First-principles data

formula, symmetry, case, measured, functional, remark, result
Ta₂Ti₂Ru, I4/mmm, -, -, PBEsol, -, volume 16.2 Å³ per atom
Al₂PSbO₈, Cmmm, -, -, LDA, -, volume 8.9 Å³ per atom
Bi₂S₂Se, R3̄m, -, -, rev-vdW-DF2, -, bulk modulus K 40 GPa
Mg₂BiN, R3̄m, -, -, SCAN+rVV10, -, formation enthalpy -0.67 eV atom⁻¹
Hf₂MoPd, Cmmm, -, -, r2SCAN, -, volume 18.1 Å³ per atom
WMoRu2, Cmmm, -, -, PET-OMAD-S (machine-learned potential), -, frequency of the lowest Γ-point optical mode (negative values denote imaginary frequencies) 64.57 cm⁻¹
Ca2RhAl3, R-3m, -, -, rev-vdW-DF2, -, average DOS within approximately ±0.2 eV of the Fermi level 0.499 states/eV per atom
ordered Sn₀.₁Ge₀.₃Si₀.₆, Imm2, +3% biaxial strain in the (100) plane, -, HSE06, -, volume 23.2 Å³ per atom
GaPSSe₃, P1, -, -, LDA, -, hole eff. mass (directional harmonic avg.) 0.525 mₑ
scheelite-type BaWO₄, -, +2.4% shear strain between [110] and [001], unstrained BaWO4 (I41/a): refractive index 1.84, HSE06+BSE, -, Eb (lowest direct exciton) 2.075 eV; lowest bright exciton energy 4.723 eV; index of refraction at 589 nm (excitons included) 1.914
K₂YO₆I, Fm3̄m, -, -, r²SCAN+D3(BJ)-ATM, -, volume 13.8 Å³ per atom
Sr₂GeI₆, R3̄m, -, -, optB88-vdW, -, elastic constant C13 13.02 GPa; elastic constant C33 26.23 GPa; elastic constant C44 9.20 GPa; Hill-averaged Poisson ratio 0.306
MnFeSi₄, P4/mmm, -, -, HSE06, -, volume 12.4 Å³ per atom
Ga₄PAs₂Sb, I4̄, -, -, r²SCAN+rVV10, -, formation enthalpy -0.37 eV atom⁻¹
RbY₂AgS₄, P6̄m2, -, -, r2SCAN, -, CBM effective mass 0.71 mₑ
Sr₃FeNb₂O₉, P3̄m1, -, -, r2SCAN, -, shear sound speed (polycrystalline) 3.687 km/s; elastic Debye temperature θD 523.7 K
YAl2, P6/mmm, +1% biaxial strain in the (0001) plane, -, TPSS, -, average DOS within approximately ±0.2 eV of the Fermi level 0.405 states/eV per atom; average vF 5.773 10⁵ m/s; mean in-plane normal stress in the tension-positive convention 1.467 GPa
MgCd₂Zn₂Se₅, R3m, -, -, PBEsol, -, volume 25.3 Å³ per atom
LaZrCo₂Si₂, P3̄m1, "-3% biaxial strain in the (0001) plane, other dimensions held", -, r2SCAN, -, frequency of the lowest Γ-point optical mode (negative values denote imaginary frequencies) 72.55 cm⁻¹
SrCdOTe, Cmc2₁, -, -, PBEsol, -, shear sound speed (polycrystalline) 1.780 km/s; elastic Debye temperature θD 201.3 K
TaNb₂N, C2/m, -, -, HSE06, -, average DOS within approximately ±0.2 eV of the Fermi level 0.365 states/eV per atom; average vF 5.185 10⁵ m/s; GH 100.8 GPa; polycrystalline Young's modulus (Hill) 266.1 GPa; Hill-averaged Poisson ratio 0.319; longitudinal acoustic velocity (polycrystalline average) 5.946 km/s
HfCu₄Al₃, P4/mmm, -, -, PET-OMat-S (machine-learned potential), without LO-TO splitting, highest phonon wavenumber at q = 0 (without LO–TO splitting) 309 cm⁻¹
ScSnIO₆, P312, +1.2% biaxial strain in the (0001) plane, -, r2SCAN, -, total (electronic + ionic) dielectric constant 73.2
ordered BaMg₁.₅Zn₀.₅, R3̄m, -, -, mBEEF, -, average DOS within approximately ±0.2 eV of the Fermi level 1.036 states/eV per atom